As measured, In3P2Sb (alloy, F-43m) has a highest zone-centre phonon of 295 cm⁻¹ (film, room-temperature Raman scattering). trigonal In3P2Sb (P3m1) was studied in revPBE+D3(BJ) (remark: without LO-TO splitting), where its highest Γ-point phonon frequency equals 322 cm^-1. In2PAs (P-4m2) (-2% biaxial strain in the (100) plane) was studied in GFN1-xTB (tight binding) (remark: without LO-TO splitting), where its highest Γ-point phonon frequency equals 342 cm^-1. rhombohedral BiSbSe3 (R3m) was studied in PBEsol+D3 (remark: without LO-TO splitting), where its highest Γ-point phonon frequency equals 200 cm^-1. Within PET-OMat-S (machine-learned potential), MgLu (Pm-3m) (on the lattice of MgDy) (remark: without LO-TO splitting) is found to have a highest Γ-point phonon frequency of 202 cm^-1. Measurements on Si0.5Ge0.5 (diamond-type random alloy, Fd-3m) find a highest zone-centre phonon of 490 cm⁻¹ (film, 300 K, Raman scattering). zinc-blende Si0.5Ge0.5 was studied in RPBE (remark: without LO-TO splitting), where its highest Γ-point phonon frequency equals 395 cm^-1. orthorhombic ordered Cd0.25Zn0.75Se (Amm2) was studied in SevenNet-l3i5 (machine-learned potential) (remark: without LO-TO splitting), where its highest Γ-point phonon frequency equals 201 cm^-1. GaAl2As3 (P3m1) was studied in SevenNet-0+D3(BJ) (machine-learned potential) (remark: without LO-TO splitting), where its highest Γ-point phonon frequency equals 324 cm^-1. When unstrained Si (4-layer polytype, P63/mmc) is measured, the highest zone-centre phonon is 516 cm⁻¹ (powder, Raman at room temperature). hexagonal diamond Si (+1.6% [0001] uniaxial strain) was studied in GFN1-xTB (tight binding) (remark: without LO-TO splitting), where its highest Γ-point phonon frequency equals 434 cm^-1. HfPtNi2Si4 (Pm) was studied in PET-OMat-S (machine-learned potential) (remark: without LO-TO splitting), where its highest Γ-point phonon frequency equals 412 cm^-1. Within Stillinger-Weber (force field), rhombohedral Hg5S3SeTe (R3m) (remark: without LO-TO splitting) is found to have a highest Γ-point phonon frequency of 340 cm^-1. monoclinic Ca2TiPtO6 (C2/m) was studied in MACE-MPA-0+D3(BJ) (machine-learned potential) (remark: without LO-TO splitting), where its highest Γ-point phonon frequency equals 732 cm^-1. orthorhombic TiSnS4 (Imma) was studied in GGA-PBE (remark: without LO-TO splitting), where its highest Γ-point phonon frequency equals 344 cm^-1. rhombohedral GaAlO3 (R32) (at a pressure of 5 GPa) was studied in GGA-PBE (remark: without LO-TO splitting), where its highest Γ-point phonon frequency equals 703 cm^-1. orthorhombic ordered Cd0.8Zn0.2Se (Imm2) was studied in GGA-PBE (remark: without LO-TO splitting), where its highest Γ-point phonon frequency equals 197 cm^-1. trigonal HgZn2SeTe2 (P3m1) (+1.5% (10-10) biaxial strain) was studied in Stillinger-Weber (force field) (remark: without LO-TO splitting), where its highest Γ-point phonon frequency equals 289 cm^-1. tetragonal YSc2InN4 (I-4m2) ((001) in-plane biaxial strain of +2%, no out-of-plane cell relaxation) was studied in GGA-PBE (remark: without LO-TO splitting), where its highest Γ-point phonon frequency equals 490 cm^-1. Within PET-OMat-S (machine-learned potential), cubic Ga4PN3 (P-43m) (remark: without LO-TO splitting) is found to have a highest Γ-point phonon frequency of 540 cm^-1. B2 HfRu (Pm-3m) was studied in RPBE (remark: without LO-TO splitting), where its highest Γ-point phonon frequency equals 159 cm^-1. Within GGA-PBEsol, In3GaAl2Sb6 (P-4m2) (+2% biaxial strain in the (001) plane) (remark: without LO-TO splitting) is found to have a highest Γ-point phonon frequency of 303 cm^-1. YAlO3 (R32) (-1.2% uniaxial strain along [1-100]) was studied in MACE-MPA-0 (machine-learned potential) (remark: without LO-TO splitting), where its highest Γ-point phonon frequency equals 680 cm^-1. Within PBE+D3(BJ), orthorhombic AuAlBr4 (Cmmm) (remark: without LO-TO splitting) is found to have a highest Γ-point phonon frequency of 319 cm^-1. Within PET-OMat-S (machine-learned potential), hexagonal Ta2VN3 (P-6m2) (remark: without LO-TO splitting) is found to have a highest Γ-point phonon frequency of 564 cm^-1. Within LDA, rhombohedral B2NP (R3m) (+1.6% (11-20) biaxial strain) (remark: without LO-TO splitting) is found to have a highest Γ-point phonon frequency of 968 cm^-1. Within MACE-MPA-0 (machine-learned potential), trigonal In3Al3P5As (P3m1) (remark: without LO-TO splitting) is found to have a highest Γ-point phonon frequency of 420 cm^-1.